As measured, MgO (Fm-3m) has a formation enthalpy of -601.7 kJ/mol (298 K, Kubaschewski thermochemical tables). PBE predicts that B4 MgO has a formation energy from the elements of -2.7 eV per atom.

PBEsol predicts that KInP2S7 (space group C2) has a formation energy from the elements of -0.5 eV per atom.

PBE predicts that HfSnO4 (space group P21/c) has a formation energy from the elements of -2.5 eV per atom.

PBE predicts that In3Ga2P4As (space group R3m) has a formation energy from the elements of -0.3 eV per atom.

PBE+U predicts that Ni2SbO5 (space group I41/amd) has a formation energy from the elements of -1.3 eV per atom.

r2SCAN predicts that HgCd5Se2Te4 (space group P3m1) (remark: doubtful: it includes the strain energy of another functional's geometry) has a formation energy from the elements of -0.5 eV per atom.

PBE gives Pb2TiNbO6 (space group P4/mmm) a formation energy from the elements of -2.2 eV per atom.

r²SCAN+rVV10 gives ThCu2H2 (space group P6/mmm) a formation energy from the elements of -0.3 eV per atom.